According to PBE, orthorhombic TaMoN2 (Imm2) has a ρ of 11.97 g cm⁻³, an average nearest-neighbour interatomic distance of 2.190 angstrom, a lattice parameter along the a axis of 2.933 angstrom, a b of 5.731 angstrom, a lattice parameter c of 5.035 angstrom and an avg. NN distance at the Mo site (6 neighbors) of 2.217 angstrom.

According to r2SCAN, CsKGe2Br6 (Pm) (-3% uniaxial strain along [100], other dimensions held) has an energy difference ΔE with respect to the unstrained lattice of 2.610 meV per atom and a uniaxial stress (+ tensile, − compressive) of -0.730 GPa.

At the PBEsol level, CuTaO3 (R-3c) shows a ΔEf of -2.09 eV per atom.

At the r2SCAN level, NiSi (P63/mmc) shows a ΔEf of 0.03 eV per atom. Experiment gives NiSi (Pnma) a formation enthalpy of -86.3 kJ/mol.

According to rSCAN, cubic Au6AsPO8 (P23) (remark: doubtful) has a density of states within about 0.4 eV of the Fermi energy of 0.228 states/eV per atom.

According to r2SCAN, CsCl-type CsI (Pm-3m) (at 4.5 GPa) has an atomic volume of 39.7 Å³/atom. In the lab, CsI (Pm-3m) at ambient pressure shows a volume of 47.62 Å³/atom (diffraction).

At the MACE-MPA-0 (machine-learned potential) level, tetragonal ScMnBC (P4mm) (remark: without LO-TO splitting) shows a highest Γ-point phonon frequency of 1169 cm⁻¹.

According to RPBE, monoclinic bismuth (C2/m) has a density of states within about 0.4 eV of the Fermi energy of 0.615 states/eV per atom.

According to PBEsol, tetragonal Sr2HfZrO6 (P4/mmm) has a ΔEf of -3.42 eV per atom.

At the PBE+U level, orthorhombic Pb3ZrTi2O9 (Cmm2) (remark: doubtful) shows an electron effective mass m* of 0.95 mₑ.

According to PBEsol, Cd3Ga2O6 (R3m) (+1.5% uniaxial strain along [11-20]) has an energy difference ΔE with respect to the unstrained lattice of 0.127 meV per atom and a uniaxial stress (+ tensile, − compressive) of 0.421 GPa.

According to PBE, a two-dimensional structure of Mo2SSe3 (under an in-plane biaxial strain of +1.5%) (remark: doubtful) has an electron affinity (EA) of 4.38 eV.

According to PET-OMat-S (machine-learned potential), Pb3S2Se (I4/mmm) (+0.5% biaxial strain in the (001) plane) has an atomic volume of 28.3 Å³/atom.

According to r2SCAN, orthorhombic HfTi3O8 (C222) has a calculated smallest direct gap of 2.697 eV.

According to PBE+D3(BJ), Janus SnSSe has a Voigt–Reuss–Hill shear modulus of 21.26 GPa, a Hill Young's modulus EH of 53.08 GPa, a second-order elastic constant C11 of 113.6 GPa, a second-order elastic constant C12 of 31.12 GPa and a second-order elastic constant C13 of 15.60 GPa.

At the PBE0@PBE level, cubic perovskite strontium zirconate shows a calculated smallest direct gap of 6.249 eV.